{"compound": "FePdNi", "space_group": "Imm2, orthorhombic", "system": "-2% uniaxial deformation along [010]", "method": "PBEsol", "net magnetic moment [μB per atom]": 1.24}
{"compound": "NaLaFeTaO6", "space_group": "F-43m, cubic", "system": "at 9 GPa", "method": "r2SCAN", "net magnetic moment [μB per atom]": 0.10}
{"compound": "LiTiV2O6", "space_group": "Cm, monoclinic", "method": "PBEsol", "net magnetic moment [μB per atom]": 0.30}
{"compound": "LiGdOS", "space_group": "P4/nmm", "system": "-0.5% biaxial strain in the (001) plane", "method": "PBE", "net magnetic moment [μB per atom]": 1.75}
{"compound": "La5Mn3In2", "space_group": "I2_13, cubic", "method": "PBE", "net magnetic moment [μB per atom]": 0.72}
{"compound": "Ge2MoCrTe6", "system": "2D slab, in-plane uniaxial ε = +1%, ⊥ shortest lattice translation", "method": "HSE06", "net magnetic moment [μB per atom]": 0.60}
{"compound": "Li3Ni3AgO8", "space_group": "R-3m, rhombohedral", "system": "at 5 GPa", "method": "PBE", "net magnetic moment [μB per atom]": 0.12}
{"compound": "strontium copper tungstate", "space_group": "Fm-3m, cubic", "system": "at 2 GPa", "method": "PBE", "net magnetic moment [μB per atom]": 0.10}
{"compound": "Fe2OS", "space_group": "P-6m2, hexagonal", "system": "at 10 GPa", "method": "LAK", "net magnetic moment [μB per atom]": 1.97}
{"compound": "MnSnTi2O6", "space_group": "R3, rhombohedral", "method": "PBEsol", "net magnetic moment [μB per atom]": 0.50}
{"compound": "HfVO4", "space_group": "I-4m2, tetragonal", "system": "-2% equibiaxial strain in (001)", "method": "PBE", "net magnetic moment [μB per atom]": 0.17}
{"compound": "RhCo3", "space_group": "Cmmm, orthorhombic", "system": "+0.8% equibiaxial strain in (010)", "method": "revPBE", "net magnetic moment [μB per atom]": 1.47}
{"compound": "RuWO5", "space_group": "I4mm, tetragonal", "system": "at 1.5 GPa", "method": "rSCAN", "net magnetic moment [μB per atom]": 0.21}
{"compound": "VMn3O8", "space_group": "R-3m, rhombohedral", "system": "+0.75% uniaxial deformation along [11-20]", "method": "LDA", "net magnetic moment [μB per atom]": 0.79}
{"compound": "EuRhPdAl9", "space_group": "P-6m2, hexagonal", "method": "PBEsol", "net magnetic moment [μB per atom]": 0.60}
{"compound": "V3NiO4F4", "space_group": "Ama2, orthorhombic", "method": "r2SCAN", "net magnetic moment [μB per atom]": 0.08}
{"compound": "Mn2AsCl", "space_group": "P4mm, tetragonal", "system": "-1.2% equibiaxial strain in (001)", "method": "rev-vdW-DF2", "net magnetic moment [μB per atom]": 0.00}
{"compound": "HfTi2VO8", "space_group": "Pmmm, orthorhombic", "method": "revTPSS", "net magnetic moment [μB per atom]": 0.08}
{"compound": "Cr4OSe3Cl4", "space_group": "Pmm2, orthorhombic", "method": "rev-vdW-DF2", "net magnetic moment [μB per atom]": 1.00}
{"compound": "TiZr2Al", "space_group": "R-3m, rhombohedral", "system": "+1.6% uniaxial deformation along [11-20]", "method": "PBE", "net magnetic moment [μB per atom]": 0.00}
{"compound": "FeBiBr", "space_group": "Pmn2_1, orthorhombic", "system": "keeping the FeBiI lattice", "method": "PBE", "net magnetic moment [μB per atom]": 0.71}
{"compound": "alpha-iron", "method": "BLYP", "net magnetic moment [μB per atom]": 2.21, "measured": "saturation moment per atom = 2.2 μB (bcc, 0 K)"}
{"compound": "Gd2Pt2Ge", "space_group": "Fdd2, orthorhombic", "method": "PBE+U", "net magnetic moment [μB per atom]": 2.98}
{"compound": "CuAsF4", "space_group": "Cmmm, orthorhombic", "system": "at 8 GPa", "method": "PBE", "net magnetic moment [μB per atom]": 0.00}
{"compound": "SRO", "space_group": "I4/mcm, tetragonal", "method": "vdW-DF-C09", "net magnetic moment [μB per atom]": 0.30, "measured": "SrRuO3 (orthorhombic distorted perovskite (GdFeO3 type), Pnma): saturation moment per atom = 0.28 μB (high-field magnetization)"}
{"compound": "Li4Cu2Mn3F18", "space_group": "C2, monoclinic", "method": "r2SCAN", "net magnetic moment [μB per atom]": 0.33}
{"compound": "cubic double perovskite Sr2FeCoO6", "method": "PBE", "net magnetic moment [μB per atom]": 0.56, "measured": "SrFe0.5Co0.5O3 (alloy, Pm-3m): saturation moment per atom = 0.6 μB"}
{"compound": "Lu3Ni8Al", "space_group": "P6_3/mmc, hexagonal", "method": "PBE", "net magnetic moment [μB per atom]": 0.00}
{"compound": "IrFe3", "space_group": "Cmmm, orthorhombic", "system": "at 4 GPa", "method": "vdW-DF-cx", "net magnetic moment [μB per atom]": 2.12}
{"compound": "Ni20B6Sn3", "space_group": "Fm-3m, cubic", "system": "under uniaxial strain of +3% in the [111] direction, other dimensions fixed", "method": "r2SCAN", "remark": "doubtful", "net magnetic moment [μB per atom]": 0.03}
{"compound": "Mn2OS", "space_group": "P2_1/m, monoclinic", "system": "-0.8% equibiaxial strain in (100)", "method": "PBEsol", "net magnetic moment [μB per atom]": 0.00}
{"compound": "L10 NiFe", "space_group": "P4/mmm, tetragonal", "method": "r2SCAN", "net magnetic moment [μB per atom]": 1.76, "measured": "Fe0.5Ni0.5 (alloy, Fm-3m): saturation moment per atom = 1.56 μB (single crystal, 300 K, disordered, volume magnetization)"}